DFT results

- Mo$_{2}$Sn$_{2}$SSe$_{7}$ (space group No. 156): vdW-DF-C09 average DOS within approximately ±0.4 eV of the Fermi level 0.368 states/eV per atom
- tetragonal spinel Mn$_{3}$O$_{4}$, oxygen-site boron, on 1 of 16 sublattice sites: r2SCAN (remark: not the ground state) M$_{tot}$ per cell 49 μB, largest local spin magnetic moment μ$_{spin}$ 3.976 μB
- AlGaN$_{2}$ (space group No. 156), neutral vacancy on the gallium sublattice (site 2 of 2), calculated in a cell of 32 atoms: PBE average outward movement of the atoms coordinating the defect site 0.182 angstrom, largest atomic shift in the host crystal 0.210 angstrom
- hexagonal graphite (C), two-dimensional (2D) nanosheet, 3-layer: rev-vdW-DF2 lowest q = 0 optical phonon frequency ν$_{opt}$ (minus sign if imaginary) 23.98 cm-1
- TaW2MoN4 (space group P-3m1), Nb substituting for Ta, 1 in 4: r2SCAN average DOS within approximately ±0.4 eV of the Fermi level 0.414 states/eV per atom
- FeZrHf$_{2}$Sc$_{3}$Te$_{2}$ (space group No. 38): r2SCAN (remark: doubtful) net spin moment 0.18 μB/atom
- InAu (space group No. 123), (110) slab, t$_{film}$ = 10.4 Å: revPBE+D3(BJ) WF 4.05 eV
- AgCo (space group No. 187), (11$\bar{2}$0) slab, t$_{film}$ = 5.3 Å: PBEsol net spin moment 0.88 μB/atom
- TiHfN$_{2}$ (space group No. 123), (110) slab, t$_{film}$ = 4.3 Å: LDA average DOS within approximately ±0.2 eV of the Fermi level 0.512 states/eV per atom
- AlH3 (space group Fd-3m), neutral H vacancy, 64-atom cell: PBE largest local spin magnetic moment μ$_{spin}$ 0.078 μB
- In$_{2}$NAs (space group No. 156), (11$\bar{2}$0) slab, t$_{film}$ = 5.8 Å: revPBE CBM depth below vacuum 4.23 eV
- rutile VO$_{2}$: revPBE average DOS within approximately ±0.2 eV of the Fermi level 0.801 states/eV per atom
- wurtzite InN: PBEsol average volume per atom 15.4 A^3/atom; vs experiment: volume = 15.39 Å³/atom (diffraction)
- HfZrTi2Si8 (space group Cm): PBE average DOS within approximately ±0.4 eV of the Fermi level 0.276 states/eV per atom
- Ni$_{4}$VZr (space group No. 12), (100) slab, t$_{film}$ = 3.9 Å: PBEsol mean nearest-neighbor separation 2.466 angstrom, z$_{max}$ − z$_{min}$ of the slab's atomic positions 2.597 angstrom, minimum atomic pair distance r$_{min}$ 2.415 angstrom
- WGeSi (space group No. 107), (110) slab, t$_{film}$ = 4.6 Å: vdW-DF (remark: doubtful) average DOS within approximately ±0.2 eV of the Fermi level 0.868 states/eV per atom
- WNbN2Cl2 (space group Cm): PBE+D3(BJ) mean spacing of neighbouring layers 5.511 angstrom
- Nb$_{3}$Ta$_{3}$Hf$_{2}$C$_{8}$ (space group No. 8): PBE formation enthalpy -0.74 eV/atom
- SnSi$_{4}$CGe$_{4}$ (space group No. 8), neutral vacancy on the silicon sublattice (site 4 of 4), calculated in a cell of 30 atoms: GFN1-xTB (tight binding) average DOS within approximately ±0.4 eV of the Fermi level 0.341 states/eV per atom
- Au$_{2}$Cs$_{2}$Br$_{3}$Cl$_{3}$ (space group No. 42), (110) slab, t$_{film}$ = 8.0 Å: HSE06@PBE (remark: doubtful: the k-mesh, or the interpolation on it, may be too coarse) CBM depth below vacuum 4.99 eV
- cubic GaAs, (110) slab, t$_{film}$ = 6.1 Å: PBE CBM depth below vacuum 4.66 eV; vs experiment: electron affinity = 4.07 eV (single crystal, (110) face, photoelectric threshold minus gap)
- Sn$_{2}$ZnNiMg$_{2}$ (space group No. 160), (11$\bar{2}$0) slab, t$_{film}$ = 8.7 Å: PBEsol average DOS within approximately ±0.2 eV of the Fermi level 0.509 states/eV per atom
- CdMgTe$_{2}$ (space group No. 160), magnesium-site gold, +0.75% (0001) biaxial strain ({111} of the parent cubic lattice), 1 out of 7 replaced: PBEsol unit-cell edge length a 4.613 angstrom, lattice parameter c 22.05 angstrom, average distance from the dopant site to its 4 nearest neighbors 2.719 angstrom, relative change in volume per atom -0.659 %
- InBN2 (space group P-4m2), Pb substituting for In, 1 in 8: PBE (remark: doubtful) M$_{tot}$ per cell 0.937 μB
- ReMoS$_{4}$ (space group No. 51), two-dimensional (2D) nanosheet, 1L: optB88-vdW cleaving energy 0.51 J/m2
- Pa$_{3}$Sb$_{4}$ (space group No. 220), protactinium-site zirconium, x_Zr = 8.33%: PBEsol average DOS within approximately ±0.4 eV of the Fermi level 2.039 states/eV per atom
- Si-XII, (11$\bar{2}$0) slab, hydrogen-terminated film, 7.1 Å thick: LDA valence band maximum below the vacuum level 4.99 eV
- SnAl$_{2}$PbO$_{6}$ (space group No. 146): LDA (remark: doubtful: it includes the strain energy of another functional's geometry) formation enthalpy -2.48 eV/atom
- Si$_{5}$C$_{4}$Ge (space group No. 8), neutral vacancy on the silicon sublattice (next to 3 C), relative to the pure elements, supercell of 30 atoms: AM05 (remark: doubtful: it includes the strain energy of another functional's geometry) formation enthalpy 1.19 eV
- CoFeB$_{2}$ (space group No. 119): PW91 average DOS within approximately ±0.4 eV of the Fermi level 0.621 states/eV per atom, spin polarization around the Fermi energy -35.89 %, largest local spin magnetic moment μ$_{spin}$ 1.425 μB
- TaC, (001) film, about 11 Å thick, with Zr for the outermost Ta: PBE average DOS within approximately ±0.2 eV of the Fermi level 0.332 states/eV per atom
- Ni$_{3}$CoSi$_{8}$ (space group No. 65): r2SCAN average DOS within approximately ±0.4 eV of the Fermi level 0.162 states/eV per atom